Simulation summary

1T-hafnium diselenide by r2SCAN+D3(BJ) -> calculated E_g^dir 1.789 eV [experiment: smallest direct gap = 2.02 eV (1T, reflectivity)]
IrKSe2 in R-3m by LDA -> calculated E_g^dir 1.019 eV
HgAg2SiS4 in Pmn21 by evGW0@r2SCAN -> calculated E_g^dir 1.686 eV, median of the energy distribution of optical transitions 6.540 eV
Al2In3Sb3As2 in Cm, ε_biax = +2% in the (001) plane by optB88-vdW (remark: doubtful: the gap is so narrow that the bands may be crossed or inverted) -> calculated E_g^dir 0.019 eV
TiGeO4 in Cmmm, with the lattice vectors of SnGeO4 by GW (G0W0 from PBE) -> calculated E_g^dir 2.330 eV
C10H8N2 in P21/c, under uniaxial strain of +2% in the [001] direction by HSE06+D3 -> calculated E_g^dir 4.218 eV
ZnBr3 in C2, with the lattice vectors of CdBr3 by RS-DDH -> calculated E_g^dir 4.631 eV
Ag2MgSiS2Se2 in C2 by GGA-PBEsol -> calculated E_g^dir 1.110 eV
GaZn2PN4 in I-4 by HSE -> calculated E_g^dir 4.461 eV
Al3B2As5 in I-4m2 by B1WC -> calculated E_g^dir 1.376 eV
AgRb5O2Te in P4/mmm, with the lattice vectors of Cs5AgO2Te by GW (G0W0 from HSE06) -> calculated E_g^dir 2.655 eV
ordered CdS0.25Te0.75 in R3m by r2SCAN+D4 -> calculated E_g^dir 0.661 eV
CSi5 in R32, ε_biax = -0.5% in the (0001) plane by HSE -> calculated E_g^dir 1.456 eV, strain energy E_s 0.804 meV per atom, avg. in-plane stress (+ = tension) -1.591 GPa
CaBaAsH in P63mc, with the lattice vectors of BaCaPH by HSE -> calculated E_g^dir 2.432 eV
CsNa2SbSe4 in I-42m, -0.8% uniaxial strain along [100] by DD-r2SCANH -> calculated E_g^dir 3.443 eV
chalcopyrite copper indium telluride by r2SCAN0 -> calculated E_g^dir 1.845 eV [experiment: band gap = 0.98 eV (chalcopyrite)]
Na6AsPS8 in Pm, under uniaxial strain of -2% in the [001] direction by HSE -> calculated E_g^dir 3.499 eV
NaBrF in I4/mmm, with the lattice vectors of NaClF by LDA -> calculated E_g^dir 0.726 eV
BaCsP in P4/nmm by GGA-PBEsol -> calculated E_g^dir 1.030 eV
zircon lutetium orthovanadate, +1% [110] uniaxial strain, lateral dimensions fixed by DD-PBE0 -> calculated E_g^dir 4.946 eV [experiment: unstrained LuVO4 (I41/amd): band gap = 3.8 eV (single crystal)]
CdZnSr4Si4O2S12 in P-4 by HSE -> calculated E_g^dir 4.503 eV, hole effective mass m_h* harmonically averaged over directions 1.285 m_0
La2OSeF2 in R-3m, at 8 GPa by r²SCAN -> calculated E_g^dir 3.457 eV
Zr3Ca4O10 in I4/mmm, at 2 GPa by r²SCAN -> calculated E_g^dir 4.020 eV
IrRbS2 in P63/mmc by HSE -> calculated E_g^dir 2.405 eV, hole effective mass m_h* harmonically averaged over directions 0.881 m_0, isotropic shear modulus μ (Hill approximation) 43.56 GPa, polycrystalline Young's modulus (Hill) 109.9 GPa, C11 174.6 GPa, C12 60.45 GPa
C13H17Cl2N5O2Pt in P-1 by M05-2X -> calculated E_g^dir 5.817 eV
C2N4O4Se3 in C2/c by HSE06+D3 -> calculated E_g^dir 2.061 eV
C6H10Cl4N4Pt in P-1 by RS-DDH -> calculated E_g^dir 5.498 eV
Al5Ga3As3Sb5 in R3m by r2SCAN0+SOC -> calculated E_g^dir 1.034 eV
SnTiBa2O6 in P4/mmm by GW (G0W0 from PBE) -> calculated E_g^dir 3.542 eV
bismuth telluride in Fdd2, ε_biax = +2% in the (100) plane by HSE12 -> calculated E_g^dir 1.025 eV [experiment: unstrained Bi2Te3 (R-3m): smallest direct gap = 0.18 eV]
Ba4SO3 in P-43m by HSE -> calculated E_g^dir 3.566 eV
ruthenium tetroxide in C2/c by TASK -> calculated E_g^dir 2.971 eV